compound, symmetry, case, measured, method, result
Bi2Mg2Ca, P-3m1, -, -, HSE06, calculated E_g^dir 1.076 eV
SnAlAgS4, I-4, (001)-plane biaxial strain: +0.8%, -, TASK, calculated E_g^dir 2.850 eV
TaLaBa2O6, R-3, -, -, HSE06, calculated E_g^dir 5.277 eV
PbCu2O2, C2/c, -, "band gap 1.7 eV (powder, optical measurement)", HSE06, calculated E_g^dir 1.750 eV
cubic CdTe, -, external pressure of 2 GPa, "CdTe (F-43m) at ambient pressure: band gap 1.5 eV (single crystal, 300 K, photoacoustic absorption edge)", r²SCAN, calculated E_g^dir 1.302 eV
GaSb-I, -, (110)-plane biaxial strain: +1.5%, "unstrained GaSb (zinc blende, F-43m): band gap 0.81 eV (0 K, temperature-dependent photoluminescence)", HSE06, calculated E_g^dir 0.497 eV; strain-induced change in total energy 4.855 meV per atom; avg. in-plane stress (+ = tension) 1.765 GPa
LuRb2CsI6, R3, -, -, HSE06, calculated E_g^dir 4.978 eV
YK2O6I, Fm-3m, (001)-plane biaxial strain: +2%, -, LDA, calculated E_g^dir 1.093 eV
hexagonal La2O3, P-3m1, +0.8% biaxial strain in the (10-10) plane, "La2O3 (C-form, Ia-3): optical gap 5.6 eV (film, onset of strong absorption, UV absorption edge)", r²SCAN, calculated E_g^dir 4.364 eV
ordered GeSe0.5Te0.5, R3m, -1.5% uniaxial deformation along [1-100], -, r²SCAN0, calculated E_g^dir 2.051 eV
Ag2GeS3, Cc, -0.5% biaxial strain in the (010) plane, "unstrained Ag2GeS3 (Cmc21): smallest direct gap 2.13 eV (powder, UV-vis diffuse reflectance)", HSE06, calculated E_g^dir 1.603 eV; strain-induced change in total energy 0.292 meV per atom; avg. in-plane stress (+ = tension) -0.405 GPa
InGa4P5, R3m, on the lattice of InGa4As5, -, HISS, calculated E_g^dir 1.660 eV
InGa2Al2N5, Cm, -, -, GW (G0W0 from HSE06), calculated E_g^dir 3.259 eV
AlGaLi2Se4, I-42m, -, -, r²SCAN+D4+SOC, calculated E_g^dir 2.175 eV
InRb2H5, I4mm, -, -, HISS, calculated E_g^dir 2.864 eV; directionally averaged hole effective mass (harmonic mean) 1.070 m_0
Bi2Cu2O2SSe, P4mm, +1.2% uniaxial deformation along [001], "unstrained BiCuOS0.5Se0.5 (alloy, P4/nmm): band gap 0.89 eV (infrared diffuse reflectance)", r²SCAN+D4, calculated E_g^dir 0.855 eV
BeCd2Te3, P3m1, -1.2% biaxial strain in the (0001) plane, -, r²SCAN, calculated E_g^dir 1.487 eV
HgPb2SSe2, P3m1, -, -, r²SCAN+SOC, calculated E_g^dir 0.678 eV
RbMgInCl6, P312, on the lattice of RbMgBiCl6, -, r²SCAN+rVV10, calculated E_g^dir 4.347 eV
ordered CdS0.5Se0.5, P-4m2, (110)-plane biaxial strain: +4.5%, -, GW (G0W0 from HSE06), calculated E_g^dir 1.737 eV
ZnS, P42/mnm, -, "ZnS (sphalerite, F-43m): band gap 3.6 eV (at Γ)", rev-vdW-DF2, calculated E_g^dir 2.120 eV
Pb3SeTe2, Immm, -, -, M06, calculated E_g^dir 1.385 eV
LiIO3, Pmn2_1, -, -, evGW0@r²SCAN, calculated E_g^dir 5.033 eV; median optical transition energy E_med 8.981 eV
Lu4Ba3O9, R32, shear strain of +3.6% between the [11-20] and [1-100] directions, "unstrained Lu4Ba3O9 (R3): band gap 5.64 eV (powder, diffuse reflectance)", PBEsol, calculated E_g^dir 3.144 eV
BeLi2Si, F-43m, -, -, B3PW91, calculated E_g^dir 1.852 eV
PdRb2F2I2, Pmm2, -, -, GW (G0W0 from PBEsol), calculated E_g^dir 2.905 eV
SiTe2, I-42d, "+1.6% [001] uniaxial strain, lateral dimensions fixed", -, HSE06, calculated E_g^dir 2.241 eV
CsBrF2, R-3m, -, -, HSE06, calculated E_g^dir 4.994 eV
zinc-blende AlP, F-43m, -0.8% biaxial strain in the (111) plane, "unstrained AlP (zincblende, F-43m): smallest direct gap 3.62 eV (300 K, excitonic gap, photoluminescence)", r²SCANh, calculated E_g^dir 4.500 eV
wakefieldite (VYO4), -, (001)-plane biaxial strain: -1.5%, "unstrained VYO4 (zircon, I41/amd): band gap 3.8 eV (single crystal, optical absorption and reflectance)", PBEsol, calculated E_g^dir 2.911 eV
Pb2CdS3, Immm, -, -, HSE06, calculated E_g^dir 1.784 eV
CsTaN2, Fd-3m, on the lattice of CsVN2, -, r²SCAN, calculated E_g^dir 3.188 eV